Computed values

PBE run on AuPtMnCo2Al5 [Pm] (remark: doubtful: it includes the strain energy of another functional's geometry) finished: formation energy = -0.49 eV/atom
PBE run on V7Ta3Si6 [P-62m] (remark: doubtful: it includes the strain energy of another functional's geometry) finished: formation energy = -0.57 eV/atom
r2SCAN run on MoLi5NAs2 [P4/mmm] (remark: doubtful: it includes the strain energy of another functional's geometry) finished: formation energy = -0.57 eV/atom
LAK run on Nb8CN7 [C2/m] (remark: doubtful: it includes the strain energy of another functional's geometry) finished: formation energy = -1.17 eV/atom
LDA run on ZrO2 [P3121] (remark: doubtful: it includes the strain energy of another functional's geometry) finished: formation energy = -3.35 eV/atom [expt.: ZrO2 (phase not stated): formation enthalpy = -1097 kJ/mol (298 K)]
SevenNet-l3i5 (machine-learned potential) run on Ni2IrCoSi4 [Pm] finished: formation energy = -0.58 eV/atom
PET-MAD-S 1.6 (machine-learned potential) run on In2Au2PdSb [P-4m2] finished: formation energy = -0.12 eV/atom
PBE run on SnZnO3 [R3c] finished: formation energy = -1.52 eV/atom
SevenNet-0+D3(BJ) (machine-learned potential) run on ordered Mg2ZrSn0.5Si0.5N4 [P1] finished: formation energy = -1.10 eV/atom
r2SCAN run on AlY7N8 [Cm] finished: formation energy = -1.74 eV/atom
PW91 run on HfTiO4 [P-4m2] (remark: doubtful: it includes the strain energy of another functional's geometry) finished: formation energy = -3.17 eV/atom [expt.: HfTiO4 (orthorhombic alpha-PbO2 type, disordered, Pbcn): formation enthalpy = -2034 kJ/mol, or -3.513 eV/atom (powder, 298 K, oxide-melt solution calorimetry with tabulated oxide enthalpies)]
PBE run on ordered InP0.8Sb0.2 [Imm2] finished: formation energy = -0.19 eV/atom
PBE run on ordered W0.5Mo0.5S2, 2D sheet (remark: doubtful: it includes the strain energy of another functional's geometry) finished: formation energy = -0.67 eV/atom
PBE run on beta-MoB2 finished: formation energy = -0.45 eV/atom [expt.: MoB2 (hexagonal, P6/mmm): formation enthalpy = -96.2 kJ/mol (298 K)]
PBEsol run on AlB3N2P2 [P3m1] finished: formation energy = -0.57 eV/atom
vdW-DF-C09 run on Ag3AsSe4 [I-42m] finished: formation energy = 0.06 eV/atom
rev-vdW-DF2 run on B3N2As [Imm2] finished: formation energy = -0.33 eV/atom
PBE run on AgNaCl2 [P4/mmm] finished: formation energy = -1.14 eV/atom
LDA run on MgPbSe2 [P-6m2] finished: formation energy = -0.55 eV/atom
LDA run on SnSiGe2O8 [C2/c] (remark: doubtful: it includes the strain energy of another functional's geometry) finished: formation energy = -2.24 eV/atom
PBEsol run on CuNi2Co [P3m1] finished: formation energy = 0.05 eV/atom
PBEsol run on HgCd2H6 [Immm] finished: formation energy = 0.38 eV/atom
PBEsol run on Ba2SbTaO6 [R-3] finished: formation energy = -2.59 eV/atom
SevenNet-0+D3(BJ) (machine-learned potential) run on LaLuAl2O6 [Pm] finished: formation energy = -3.21 eV/atom
PBE run on HfWO4 [Pc] finished: formation energy = -2.52 eV/atom
rSCAN run on AuCu3-type In3Y (remark: doubtful: it includes the strain energy of another functional's geometry) finished: formation energy = -0.54 eV/atom
r2SCAN run on Zr3Si5C8 [P3m1] (remark: doubtful: it includes the strain energy of another functional's geometry) finished: formation energy = -0.12 eV/atom
rev-vdW-DF2 run on WTaS4 [P-6m2] finished: formation energy = -1.07 eV/atom
PBE run on ordered Cd0.6Hg0.4S0.8Se0.2 [R3m] finished: formation energy = -0.43 eV/atom
r2SCAN run on ordered Mg0.375Zn0.625O [Pm], Pm configuration, 42% heteroatomic pairs (remark: doubtful: it includes the strain energy of another functional's geometry) finished: formation energy = -2.13 eV/atom
PET-MAD-S 1.6 (machine-learned potential) run on HgLiCl3 [Pm-3m] finished: formation energy = -0.95 eV/atom
SevenNet-l3i5 (machine-learned potential) run on Sc5Al2N7 [C2/m] finished: formation energy = -1.66 eV/atom